First-principles data

Task: estimate the PET-OMat-S (machine-learned potential) result for titanium niobium nitride (TiNbN) (space group P3m1) (remark: without LO-TO splitting).
Answer: highest phonon wavenumber at q = 0 (without LO–TO splitting) 551 cm^-1

Task: estimate the PET-OMAD-S (machine-learned potential) result for rocksalt CaS (space group Fm-3m) (2 GPa) (remark: without LO-TO splitting).
Answer: highest phonon wavenumber at q = 0 (without LO–TO splitting) 245 cm^-1
In experiments on CaS (Fm-3m) at ambient pressure, the highest zone-centre phonon is 229 cm⁻¹ (single crystal, infrared reflection).

Q: What does GGA-PBEsol give for indium aluminum arsenide (In$_{2}$AlAs$_{3}$) (space group I-4m2) (remark: without LO-TO splitting)?
A: The highest phonon wavenumber at q = 0 (without LO–TO splitting) is 342 cm^-1.

Q: What does GGA-PBEsol give for IrAgCu$_{2}$ intermetallic (space group P4/mmm) (remark: without LO-TO splitting)?
A: The highest phonon wavenumber at q = 0 (without LO–TO splitting) is 247 cm^-1.

Task: estimate the GGA-PBE result for gamma-CMo (10 GPa) (remark: without LO-TO splitting).
Answer: highest phonon wavenumber at q = 0 (without LO–TO splitting) 618 cm^-1

Task: estimate the GGA-PBEsol result for titanium niobium carbide (TiNbC$_{2}$) (space group P4/mmm) (remark: without LO-TO splitting).
Answer: highest phonon wavenumber at q = 0 (without LO–TO splitting) 615 cm^-1

Q: What does GGA-PBEsol give for potassium fluoride (KF) (space group Fm-3m) (remark: without LO-TO splitting)?
A: The highest phonon wavenumber at q = 0 (without LO–TO splitting) is 183 cm^-1.
Measurements on KF (Fm-3m) find a highest zone-centre phonon of 185.8 cm⁻¹.

Task: estimate the PBE+D3 result for cuprite Cu$_{2}$O (+1.5% uniaxial deformation along [001]) (remark: without LO-TO splitting).
Answer: highest phonon wavenumber at q = 0 (without LO–TO splitting) 652 cm^-1
Measurements on unstrained Cu2O (Pn-3m) find a highest zone-centre phonon of 637 cm⁻¹ (Γ4- (Γ15-) mode).

Task: estimate the GGA-PBEsol result for CHfNTi (space group P4/mmm) (remark: without LO-TO splitting).
Answer: highest phonon wavenumber at q = 0 (without LO–TO splitting) 649 cm^-1

Task: estimate the GGA-PBEsol result for tantalum vanadium carbide (Ta$_{3}$VC$_{4}$) (space group Cmmm) (remark: without LO-TO splitting).
Answer: highest phonon wavenumber at q = 0 (without LO–TO splitting) 753 cm^-1

Task: estimate the GGA-PBEsol result for calcium magnesium antimonide (CaMg$_{2}$Sb$_{2}$) (space group P-3m1) (remark: without LO-TO splitting).
Answer: highest phonon wavenumber at q = 0 (without LO–TO splitting) 244 cm^-1

Q: What does GGA-PBEsol give for CsK$_{2}$Bi intermetallic (space group Fm-3m) (remark: without LO-TO splitting)?
A: The highest phonon wavenumber at q = 0 (without LO–TO splitting) is 105 cm^-1.

Q: What does PET-MAD-S 1.6 (machine-learned potential) give for vanadium molybdenum nitride (VMoN$_{2}$) (space group Imm2) (remark: without LO-TO splitting)?
A: The highest phonon wavenumber at q = 0 (without LO–TO splitting) is 599 cm^-1.

Q: What does EAM (force field) give for W$_{2}$Mo intermetallic (space group P-3m1) (remark: without LO-TO splitting)?
A: The highest phonon wavenumber at q = 0 (without LO–TO splitting) is 244 cm^-1.

Task: estimate the PET-OMat-S (machine-learned potential) result for MoRuRhAl intermetallic (space group P4mm) (remark: without LO-TO splitting).
Answer: highest phonon wavenumber at q = 0 (without LO–TO splitting) 330 cm^-1

Q: What does PET-OMAD-S (machine-learned potential) give for ScNi (space group Pm-3m) (remark: without LO-TO splitting)?
A: The highest phonon wavenumber at q = 0 (without LO–TO splitting) is 201 cm^-1.